At the rVV10 level, SnBiSbTe4 [C2/m] shows a computed widest gap in the density of states around EF of 0.223 eV and a computed energy of the lowest unoccupied state relative to the highest occupied state of 0.223 eV.
According to r2SCAN, a neutral Pb vacancy (site 2 of 3) in Pb3Sn2S3Se2 [Cm] (30-atom simulation cell) has a computed widest gap in the density of states around EF of 0.330 eV and a computed energy of the lowest unoccupied state relative to the highest occupied state of 0.000 eV.
According to LDA, MgZn7O8 [Amm2] has a computed widest gap in the density of states around EF of 0.835 eV and a computed energy of the lowest unoccupied state relative to the highest occupied state of 0.835 eV.
According to PBE0, Ge3Si3N8 [Imm2] has a computed widest gap in the density of states around EF of 4.233 eV and a computed energy of the lowest unoccupied state relative to the highest occupied state of 4.233 eV.
According to HSE06, ilmenite-type ZnGeO3 has a computed widest gap in the density of states around EF of 3.904 eV and a computed energy of the lowest unoccupied state relative to the highest occupied state of 3.904 eV.
According to r2SCAN0, MgZnGe2O6 [R3] has a computed widest gap in the density of states around EF of 6.250 eV and a computed energy of the lowest unoccupied state relative to the highest occupied state of 6.250 eV.
At the PBE level, a neutral Al self-interstitial in AlSb (32-atom simulation cell) shows a computed widest gap in the density of states around EF of 0.880 eV and a computed energy of the lowest unoccupied state relative to the highest occupied state of 0.000 eV. As measured, undoped AlSb (F-43m) has a band gap of 1.58 eV (indirect).
According to HSE06@PBE, CaCdO2 [P4/mmm] has a computed widest gap in the density of states around EF of 1.762 eV and a computed energy of the lowest unoccupied state relative to the highest occupied state of 1.762 eV. Experiment gives Cd0.5Ca0.5O (alloy, Fm-3m) an optical gap of 2.83 eV.
At the HSE06 level, substitutional In on the B site (site 1 of 3) in B3Al4NAs6 [Cm] (substitution level 1/9) shows a computed widest gap in the density of states around EF of 0.695 eV and a computed energy of the lowest unoccupied state relative to the highest occupied state of 0.695 eV.
At the PBE+D3(BJ) level, substitutional Sn on the Al site (site 4 of 4) in InAlP2 [P1] (substitution level 1/8) shows a computed widest gap in the density of states around EF of 1.078 eV and a computed energy of the lowest unoccupied state relative to the highest occupied state of 0.000 eV. Experimentally, Al0.5In0.5P (alloy, F-43m) has a smallest direct gap of 2.69 eV (film, 5 K).
At the PBE0 level, Hf3TiO8 [I-42m] shows a computed widest gap in the density of states around EF of 5.859 eV and a computed energy of the lowest unoccupied state relative to the highest occupied state of 5.859 eV.
According to HSE06@PBE, NaLiNb2O6 [R3] has a computed widest gap in the density of states around EF of 6.038 eV and a computed energy of the lowest unoccupied state relative to the highest occupied state of 6.038 eV.